Calculated properties

When a neutral Sr vacancy defect (Vac_Sr) (site 5 of 7) in BaSr15 (P4/mmm) (32-atom host supercell) is calculated with r2SCAN, the density of states within about 0.4 eV of the Fermi energy is 1.290 states/eV per atom.

We ran MS-PBEl on a neutral Pb-on-Pd antisite in PbPdO2 (Imma) (32-atom cell) (remark: doubtful: the average over energy may be far from the value at the Fermi level itself, and can even change the other way) and found that its density of states within about 0.4 eV of the Fermi energy is 0.068 states/eV per atom.

When W5Cr3N8 (P3m1) is calculated with WC, the density of states within about 0.4 eV of the Fermi energy is 0.502 states/eV per atom, the spin polarization near the Fermi level is 22.33 % and the maximum spin magnetic moment on a single atom is 1.885 μB.

When SnGe11 (Pmm2) is calculated with BLYP, the density of states within about 0.4 eV of the Fermi energy is 0.047 states/eV per atom.

When neutral Y on the Au site (Y_Au) (next to 4 Al, 5 Au and 1 Y) in Al4Au8Y (P-1) (26-atom host supercell) is calculated with r²SCAN+SOC, the density of states within about 0.4 eV of the Fermi energy is 0.304 states/eV per atom.

When Ni on the Co site (Ni_Co) in CoMg4 (C2/c) (site fraction 1/6) is calculated with HSE06, the density of states within about 0.4 eV of the Fermi energy is 0.320 states/eV per atom, the spin polarization near the Fermi level is -9.90 %, the total spin moment per cell is 7.814 μB and the maximum spin magnetic moment on a single atom is 1.807 μB.

We ran r2SCAN on a neutral Cu vacancy defect (Vac_Cu) (site 3 of 5) in Cu11NiPt4 (Fmmm) (32-atom host supercell) and found that its density of states within about 0.4 eV of the Fermi energy is 0.625 states/eV per atom.

When MgNiP (P63/mmc) is calculated with HSE06, the density of states within about 0.4 eV of the Fermi energy is 0.410 states/eV per atom.

We ran r2SCAN on Cl substituting for Se (6-fold site) in YSc6Se8 (I4/mmm) (1 in 16) and found that its density of states within about 0.4 eV of the Fermi energy is 0.429 states/eV per atom.

When As on the Ge site (As_Ge) in AgBaGe2Mg (I-4m2) (site fraction 1/10) is calculated with PBEsol+D3(BJ), the density of states within about 0.4 eV of the Fermi energy is 0.267 states/eV per atom.

When HfSb (P213) is calculated with PBEsol, the density of states within about 0.4 eV of the Fermi energy is 0.408 states/eV per atom.

When Hg substituting for Au (next to 4 In and 4 Sb) in Au3In3BiSb2 (P3m1) (1 in 12) is calculated with r²SCAN+SOC, the density of states within about 0.4 eV of the Fermi energy is 0.388 states/eV per atom.

When AlBa3O8SSb2 (Cm) (middle impurity pair) is calculated with HSE06, the density of states within about 0.4 eV of the Fermi energy is 0.075 states/eV per atom.

When Sn on the Ge site (Sn_Ge) (4-fold site) in Co4GaGe3Y2 (C222) (site fraction 1/9) is calculated with LDA, the density of states within about 0.4 eV of the Fermi energy is 0.808 states/eV per atom.

We ran GAM on a neutral In vacancy in Au5InGe (P4/mmm) (28-atom cell) and found that its density of states within about 0.4 eV of the Fermi energy is 0.341 states/eV per atom.

We ran rev-vdW-DF2 on a neutral As interstitial in La2Pd4GeAs3 (P-4m2) (30-atom cell) and found that its density of states within about 0.4 eV of the Fermi energy is 0.399 states/eV per atom.

We ran BEEF-vdW on Cu3Fe4LaO12 (Im-3) and found that its density of states within about 0.4 eV of the Fermi energy is 0.526 states/eV per atom, its spin polarization near the Fermi level is -31.65 % and its maximum spin magnetic moment on a single atom is 2.731 μB. Experimentally, it has an ordered moment of 4.03 μB (for Fe, 50 K, neutron powder diffraction).

We ran HSE06 on a neutral B-on-Ni antisite in Cr2NiB2 (P4/mbm) (40-atom cell) and found that its density of states within about 0.4 eV of the Fermi energy is 0.462 states/eV per atom.

When neutral Pd on the W site (Pd_W) in Pd6WZn (P4/mmm) (32-atom host supercell) is calculated with MS1, the density of states within about 0.4 eV of the Fermi energy is 0.651 states/eV per atom.

When CuMnO2 (I4122) is calculated with LDA+U, the density of states within about 0.4 eV of the Fermi energy is 0.262 states/eV per atom, the spin polarization near the Fermi level is 64.54 % and the maximum spin magnetic moment on a single atom is 3.858 μB. When CuMnO2 (triclinic, magnetically ordered, P-1) is measured, the ordered moment is 3.05 μB (powder, for Mn, earlier neutron diffraction).

When TiSi2 (P3212) is calculated with HSE06, the density of states within about 0.4 eV of the Fermi energy is 0.313 states/eV per atom.

When As on the In site (As_In) in AgInSe2 (AISe) (R-3m) (site fraction 1/7) is calculated with PBEsol, the density of states within about 0.4 eV of the Fermi energy is 0.283 states/eV per atom.

When Au on the Mg site (Au_Mg) (14-fold site) in Al2BaMg6 (P4/mmm) (4.17% Au substitution) is calculated with HSEsol, the density of states within about 0.4 eV of the Fermi energy is 0.354 states/eV per atom.

We ran TM on Al on the Zn site (Al_Zn) (site 1 of 2) in Ca2Zn3 (Immm) (16.7% Al substitution) and found that its density of states within about 0.4 eV of the Fermi energy is 0.494 states/eV per atom.